Computed values

[PBEsol] TiAg3S4 (P-43m): ν_VRH = 0.343, polycrystalline longitudinal sound velocity = 3.345 km s⁻¹, polycrystalline shear wave velocity = 1.637 km s⁻¹, Debye temperature from elastic wave velocities = 185.1 K
[WC] Ta (Im-3m), -1.2% uniaxial strain along [111]: mean density of states in a window of roughly ±0.2 eV centred on EF = 1.368 states/eV per atom, Fermi velocity averaged over the Fermi surface = 5.913 10⁵ m/s, Drude plasma energy ħω_p averaged over directions = 8.901 eV, ħω_p,ab = 8.899 eV, Drude plasma frequency for light polarized along c = 8.906 eV, direction-averaged ρλ = 4.206 10⁻¹⁶ Ω m² [experiment: unstrained Ta (Im-3m): plasma energy = 7.2 eV (295 K, Drude fit), plasma energy = 6.2 eV]
[HSE06] MoPt5 (Cmmm): wavenumber of the lowest-lying optical phonon at the Brillouin zone centre (negative if imaginary) = 91.13 1/cm
[HSE06] V6CN5 (P-3m1): wavenumber of the lowest-lying optical phonon at the Brillouin zone centre (negative if imaginary) = 110.5 1/cm
[HSE06+D3] 3R-MoSe2 (R3m): calculated band gap = 1.5 eV [experiment: MoSe2 (3-layer polytype, R3m): optical gap = 1.51 eV (nanostructure, 2 layers, photoluminescence)]
[PBEsol] hexagonal Ag3Au2In (P-6m2, hexagonal): mean density of states in a window of roughly ±0.2 eV centred on EF = 0.261 states/eV per atom, VRH shear modulus G = 23.13 GPa, Young's modulus (Voigt–Reuss–Hill average) = 65.13 GPa, single-crystal elastic constant C11 = 138.5 GPa, single-crystal elastic constant C12 = 108.8 GPa, single-crystal elastic constant C13 = 101.0 GPa
[HSE06] rhombohedral ordered Hg0.6Zn0.4Se (R3m, rhombohedral): calculated band gap = 0.4 eV
[rSCAN] tetragonal CHf3O2 (I4/mmm, tetragonal), same cell size and shape as Hf3CN2: mean density of states in a window of roughly ±0.2 eV centred on EF = 0.330 states/eV per atom
[PET-MAD-S 1.6+D3(BJ) (machine-learned potential)] MgZn4Se2Te3 (R3m): VRH shear modulus G = 23.23 GPa, Young's modulus (Voigt–Reuss–Hill average) = 60.53 GPa, single-crystal elastic constant C11 = 87.49 GPa, single-crystal elastic constant C12 = 34.71 GPa, single-crystal elastic constant C13 = 30.22 GPa, single-crystal elastic constant C33 = 95.15 GPa
[HSE06] SrHfP2 (R-3m): wavenumber of the lowest-lying optical phonon at the Brillouin zone centre (negative if imaginary) = 100.0 1/cm
[PBEsol] Cs2RbTlCl4 (I4/mmm), +1% uniaxial strain along [001]: average volume per atom = 38 A^3/atom
[rev-vdW-DF2] cubic Al7Cu (Fm-3m, cubic), same cell size and shape as AgAl7: calculated band gap = 0.0 eV
[PBEsol] tetragonal IrMo2Si3 (P4/mmm, tetragonal), biaxial ε∥ = +3%, (110) plane (remark: without LO-TO splitting): highest phonon wavenumber at q = 0 (without LO–TO splitting) = 361 1/cm
[HSE06] trigonal ordered Ga0.25Al0.75As0.5P0.5 (P3m1, trigonal): wavenumber of the lowest-lying optical phonon at the Brillouin zone centre (negative if imaginary) = 58.49 1/cm
[r2SCAN] triclinic ordered HfPtZn0.75Hg0.25 (P-1, triclinic): average distance from Hg to its 12 nearest neighbors = 2.959 Å
[r2SCAN+SOC] monoclinic AgS4Sr2Y (P2/m, monoclinic): average electron effective mass = 0.50 m_e
[MACE-MPA-0 (machine-learned potential)] triclinic OSe3Te (P1, triclinic), biaxial ε∥ = -2%, (010) plane: average volume per atom = 28 A^3/atom
[PET-OMat-S (machine-learned potential)] tetragonal In2Sb4SnZn (I-42m, tetragonal): B0 = 37 GPa
[HSE06] Al5AsSb4 (R3m), -1.6% biaxial strain in the (0001) plane: calculated band gap = 1.2 eV
[SCAN+rVV10] POCl (P4/nmm): average volume per atom = 14 A^3/atom
[r2SCAN+rVV10] Nb3S5Se (P3m1): mean density of states in a window of roughly ±0.2 eV centred on EF = 0.924 states/eV per atom
[PBEsol] orthorhombic AlRuTa2 (Immm, orthorhombic): wavenumber of the lowest-lying optical phonon at the Brillouin zone centre (negative if imaginary) = 127.6 1/cm, dimensionless electron–phonon coupling λel-ph = 0.494, electronic mean free path ℓ at 300 K = 5.117 nm
[PBEsol] Hf2ZrIr6Pt3 (C2/m), -0.75% biaxial strain in the (001) plane: wavenumber of the lowest-lying optical phonon at the Brillouin zone centre (negative if imaginary) = 92.17 1/cm
[HSE06] orthorhombic BaBi2O4 (Cmcm, orthorhombic): calculated Eg^dir = 2.262 eV